## Ca2MgAg4Al3 [P-4m2]
PET-MAD-S 1.6 (machine-learned potential) results
elastic tensor component C44: 23.25 GPa
Poisson's ratio (Hill): 0.373
vL (polycrystal): 4.138 km/s
S-wave velocity of the polycrystalline material: 1.861 km/s
ΘD (elastic): 225.1 K

## Ta3TiC2Si2 [P3m1]
PBEsol results
elastic tensor component C33: 337.0 GPa
elastic tensor component C44: 188.3 GPa
Poisson's ratio (Hill): 0.301
vL (polycrystal): 5.787 km/s
S-wave velocity of the polycrystalline material: 3.087 km/s
ΘD (elastic): 433.7 K

## Hf3PN [Cmcm]
SevenNet-l3i5 (machine-learned potential) results
bulk modulus K: 159 GPa

## MoMn3B4 [Pm]
PBEsol results
average volume per atom: 9 Å3/atom

## HfNbGaC [P-6m2], in the TiNbGaC lattice
PET-OMat-S (machine-learned potential) results
elastic tensor component C44: 147.4 GPa
Poisson's ratio (Hill): 0.263
vL (polycrystal): 6.000 km/s
S-wave velocity of the polycrystalline material: 3.405 km/s
ΘD (elastic): 464.8 K

## NiPdSi [P4/nmm]
MS-B86bl results
E_form: -0.5 eV/atom

## FeCoB2 [Amm2]
PBEsol+DMFT results
maximum dynamically screened moment of a d shell in the paramagnetic state: 0.524 μB
largest instantaneous d-shell moment m_inst: 1.763 μB
quasiparticle mass renormalization: 1.728

## InSe [C2/m]
rVV10 results
remark: doubtful: it relaxed to a cell whose proportions differ from the given one's by over 8%
directional harmonic mean hole mass ⟨1/mh*⟩⁻¹: 0.250 m0
measured: InSe (gamma-rhombohedral, R3m): hole mass 0.17 m_e (along c, quoted measured value from earlier work)